Simulation summary

compound & symmetry & case & theory & remark & result & experiment \\
\hline
RuCu & P-6m2 & (11-20) surface, 5.2 Å film & PBEsol & - & surface formation energy 2.5 J/m² & - \\
MgLaAg & P31m, No. 157 & Pt atom occupying an Ag lattice site (next to 3 La and 6 Mg), 1 out of 9 & PBEsol & - & ΔE$_{sub}$ -1.6 eV & - \\
In$_3$N$_2$P & P1, No. 1 & Ge atom occupying a N lattice site (site 3 of 4), 1 out of 8 & MACE-MPA-0 (machine-learned potential) & - & ΔE$_{sub}$ 0.4 eV & - \\
MoTe$_2$ & P-6m2, No. 187 & 2D slab, 1-layer slab & LAK & - & E$_{vac}$ − E$_{CBM}$ 3.7 eV & MoTe2 (P63/mmc): electron affinity = 4.14 eV (film, 5.6 nm, UPS valence edge combined with the Tauc gap) \\
CuSbAs$_2$ & I-42d, No. 122 & - & r2SCAN & - & electronic density of states near the Fermi level (within about 0.4 eV) 0.184 states/eV per atom & - \\
Cs$_2$InCrBr$_6$ & Fm-3m, No. 225 & neutral O interstitial, 30-atom supercell & HSE06 & not the ground state; doubtful: two programs disagree under PBEsol & maximum spin magnetic moment on a single atom 3.667 μB & - \\
Sc$_2$Hf$_2$Co$_3$ & R-3m, No. 166 & - & WC & - & electronic density of states near the Fermi level (within about 0.2 eV) 0.573 states/eV per atom & - \\
KAs & P212121 & - & HSE06 & - & theoretical direct band gap 1.323 eV & - \\
Mn$_5$Co$_6$Si & Immm, No. 71 & neutral Si antisite on the Mn site (site 1 of 3), 24-site supercell, all Δμ = 0 relative to the elemental phases & HSE06 & doubtful: it includes the strain energy of another functional's geometry & formation energy E$_f$ -1.7 eV & - \\
CsI2Br & Pnma & (001) surface, 14.5 Å film & r2SCAN+D4 & - & surface formation energy 0.2 J/m² & - \\
AgIBr$_2$ & C2/m, No. 12 & Hg atom occupying an Ag lattice site, 1 out of 8 & TASK & - & theoretical largest energy gap near the Fermi level 0.443 eV; theoretical gap between the highest occupied and lowest unoccupied levels 0.000 eV & - \\
Hf3Ta4C7 & R-3m & - & PBEsol & - & bulk modulus K 301 GPa & - \\
NaSr$_2$InBr$_6$ & R3, No. 146 & neutral vacancy on the Br sublattice (site 2 of 2), 30-atom supercell & PBEsol & - & theoretical largest energy gap near the Fermi level 2.164 eV; theoretical gap between the highest occupied and lowest unoccupied levels 0.491 eV & - \\
PdZn$_3$ & C2/m, No. 12 & neutral vacancy on the Zn sublattice (site 3 of 3), supercell of 32 atoms, under palladium-rich conditions & WC & doubtful: it includes the strain energy of another functional's geometry & formation energy E$_f$ 0.8 eV & - \\
SrCa$_3$Rh & P-1, No. 2 & - & r2SCAN & - & V/N 36 A^3/atom & - \\
AgTeO$_3$ & P2$_1$/m, No. 11 & Cd atom occupying an Ag lattice site (6-fold site), 1 out of 8 & PBEsol & - & ΔE$_{sub}$ -1.2 eV & - \\
TiNbGe$_2$Si$_2$ & C2, No. 5 & - & r2SCAN & - & cell parameter a 4.899 angstrom; lattice parameter b 8.515 angstrom; unit-cell parameter c 4.993 angstrom; density 6.255 g/cm^3; average distance from each atom to its closest neighbor 2.581 angstrom; conventional unit cell angle β 119.3 ° & - \\
NbMo$_3$Se$_7$Te & P1, No. 1 & W atom occupying a Mo lattice site (next to 5 Se and 1 Te), 1 out of 6 & r2SCAN+D3(BJ) & - & ΔE$_{sub}$ 0.4 eV & - \\
Pt$_9$AuCu$_2$ & P4/mmm, No. 123 & neutral vacancy on the Pt sublattice (site 1 of 4), 48-atom supercell & r2SCAN & - & average outward displacement of the defect's nearest neighbors -0.051 angstrom; largest displacement of a host atom 0.141 angstrom & - \\
AuSnInSe3 & Cmcm & (110) surface, 11.5 Å film & PBEsol & - & E$_{vac}$ − E$_{CBM}$ 4.8 eV & - \\
PbSnSTe & Cm & - & r2SCAN+rVV10 & - & m$_h$* (harmonic average over directions) 0.153 m_e & - \\
Ga$_5$AlN$_3$As$_3$ & P3m1, No. 156 & Si atom occupying a Ga lattice site (site 5 of 5), 1 out of 15 & MACE-MPA-0 (machine-learned potential) & - & ΔE$_{sub}$ -0.5 eV & - \\
In$_2$S$_3$ & Fddd, No. 70 & - & HSE06 & - & theoretical direct band gap 1.988 eV & In2S3 (β, tetragonal, spinel type, I41/amd): smallest direct gap = 2.03 eV \\
In$_5$P$_2$As$_3$ & I-4m2, No. 119 & (1 0 0)-oriented surface, 4.2-Å-thick slab & MVS & - & ionization potential 5.7 eV & - \\
Na4Cd4P2BiSb & Pm & - & PBEsol & - & reflectance at 589 nm 38.32 %; real refractive index (589 nm) 3.600; optical extinction coefficient at a wavelength of 589 nm 1.478; real refractive index (193 nm) 0.729; optical extinction coefficient at a wavelength of 193 nm 1.972 & - \\
Ag$_5$Al$_2$ & I4/mmm, No. 139 & (1 1 0)-oriented surface, 8.7-Å-thick slab & PBEsol & - & electronic density of states near the Fermi level (within about 0.2 eV) 0.290 states/eV per atom & - \\
Mg4ZnSn3 & P4/mmm & (110) surface, 9.1 Å film & r2SCAN+D3(BJ)-ATM & - & surface formation energy 0.7 J/m² & - \\
VNi & Pnma, No. 62 & Ta atom occupying a vanadium lattice site (10-fold site), 1 out of 16 & r2SCAN & - & electronic density of states near the Fermi level (within about 0.4 eV) 0.952 states/eV per atom & - \\
ReSTe & I-4m2, No. 119 & Co atom occupying a Re lattice site, 1 out of 8 & PBEsol & doubtful & ΔE$_{sub}$ 1.1 eV & - \\
Ca$_3$Mg$_4$Ge$_4$ & C2/m, No. 12 & Zn atom occupying a Ge lattice site (6-fold site), 1 out of 12 & HSE06 & - & electronic density of states near the Fermi level (within about 0.4 eV) 0.196 states/eV per atom & - \\
sillimanite (Al$_2$SiO$_5$) & - & Bi atom occupying a Si lattice site, 1 out of 4 & N12 & - & total spin magnetic moment of the cell 1.001 μB; maximum spin magnetic moment on a single atom 0.360 μB & - \\
Sr3CaS4 & P4/mmm & (110) surface, 14.7 Å film & HISS & - & theoretical direct band gap 3.947 eV & - \\